## PdNiSi₂ (space group P4mm)
mTASK results
electronic DOS in a window of about ±0.2 eV centered on the Fermi energy: 0.245 states/eV per atom
Fermi-surface average of vF: 7.132 10⁵ m/s

## BiIn (space group P4/nmm), -3.6% equibiaxial strain in (100)
DFT-PBEsol results
electronic DOS in a window of about ±0.2 eV centered on the Fermi energy: 0.357 states/eV per atom
avg. in-plane stress (+ = tension): -1.386 GPa

## Mn₃N₂ (space group I4/mmm), +2% equibiaxial strain in (001)
OFR2 results
remark: not the ground state
electronic DOS in a window of about ±0.2 eV centered on the Fermi energy: 0.724 states/eV per atom
spin polarization P close to the Fermi level: -31.30 %
maximum site-projected spin moment: 2.828 Bohr magnetons
experimental value: unstrained Mn3N2 (I4/mmm): ordered moment = 3.4 μB (for Mn, 11 K, neutron powder diffraction)

## BaAgGa3 (space group I4mm), +2.25% shear strain between [001] and [100]
DFT-PBEsol results
electronic DOS in a window of about ±0.2 eV centered on the Fermi energy: 0.417 states/eV per atom
strain-induced change in total energy: 1.355 meV atom⁻¹
shear stress: 0.841 GPa